Calculated properties

| formula | symmetry | system | method | result | expt. |
|---|---|---|---|---|---|
| ordered Mg0.5Zn0.5O | Cm | +4.5% shear strain between [100] and [010] | DFT (PBE) | calculated band-gap energy 1.7 eV | Mg0.5Zn0.5O (alloy, P63mc): band gap = 4.5 eV (film) |
| cristobalite-type boron phosphate | - | +0.75% biaxial strain in the (001) plane | r2SCAN+D3(BJ) | cell volume per atom 10 Å³/atom | unstrained BPO4 (I-4): volume = 10.38 Å³/atom (diffraction) |